## Br$_4$CdHg, nanosheet
PBE+D3 results
calculated band gap: 2.14 eV

## La2Se2HI in Pmm2, +1% biaxial strain in the (100) plane
HSE06@PBE results
calculated band gap: 1.01 eV

## Pb2HfTiO6 in P4mm
GGA-PBEsol results
calculated band gap: 2.34 eV

## Pt$_4$S$_3$Se$_4$Te in Pm, no. 6, +2% isotropic strain within the (001) plane
HSE06@PBE results
calculated band gap: 0.54 eV

## Mg$_2$Sb$_2$Yb in P$\bar{3}$m1, no. 164, +0.75% isotropic strain within the (0001) plane
HSE results
remark: 4f levels left out
calculated band gap: 1.08 eV

## ClCsO$_3$ in Pnma, no. 62
HSE06@PBE results
calculated band gap: 7.32 eV

## PtTl$_4$ in Im$\bar{3}$m, no. 229, pressure: 4 GPa
GGA-PBE results
calculated band gap: 0.00 eV

## HfSiO$_4$ (hafnium orthosilicate) in Imm2, no. 44, pressure: 7.5 GPa
HSE results
calculated band gap: 6.17 eV
experiment: HfSiO4 (amorphous) at ambient pressure: band gap = 6.0 eV

## NaI in Fm-3m
r²SCAN results
calculated band gap: 4.48 eV
experiment: band gap = 5.9 eV (at an uncertain temperature)

## HfSTe, nanosheet, biaxial in-plane strain ε = +1.5%
r²SCAN results
calculated band gap: 0.64 eV

## Ge$_6$Hf$_3$Mn$_3$Y in P6mm, no. 183
r²SCAN results
remark: doubtful: it relaxed to a cell whose proportions differ from the given one's by over 8%
calculated band gap: 0.00 eV

## B1 silver(I) chloride, (001)-plane biaxial strain: +2%, cell clamped out of plane
GGA-PBE results
calculated band gap: 0.84 eV
experiment: unstrained AgCl (Fm-3m): band gap = 3.33 eV (approximate)

## As$_3$Mg$_2$Sn$_2$ in R3m, no. 160
GGA-PBEsol results
calculated band gap: 0.00 eV

## AlAs$_6$Ga$_5$ in Pmm2, no. 25
HSE06@PBE results
calculated band gap: 1.45 eV

## HfSnO4 in P-3m1, at 2 GPa
GLLB-SC results
calculated band gap: 5.16 eV

## CdHg$_5$S$_6$ in C2, no. 5
HSE06@PBE results
calculated band gap: 2.07 eV

## O$_4$PbV in I4$_1$/amd, no. 141
HSE results
calculated band gap: 0.00 eV

## HgMg$_3$S$_2$Se$_2$ in P3m1, no. 156
HSE results
calculated band gap: 2.20 eV

## N$_6$Sc$_5$Y in P4/mmm, no. 123
r²SCAN results
calculated band gap: 0.32 eV

## CdMg$_2$O$_4$Zn in P4mm, no. 99
PW91 results
calculated band gap: 0.72 eV

## La$_2$O$_6$RuV in P4/mmm, no. 123, pressure: 5 GPa
WC results
calculated band gap: 0.00 eV

## Co$_4$FeNi in P3m1, no. 156, +1% isotropic strain within the (0001) plane
GGA-PBEsol results
calculated band gap: 0.00 eV

## NaZnF$_3$ (sodium zinc fluoride) in Cmcm, no. 63, pressure: 16 GPa
GGA-PBE results
calculated band gap: 4.43 eV

## B2NP in C2/m, at 1 GPa
PBE+D3(BJ) results
remark: doubtful: the gap is so narrow that the bands may be crossed or inverted
calculated band gap: 0.11 eV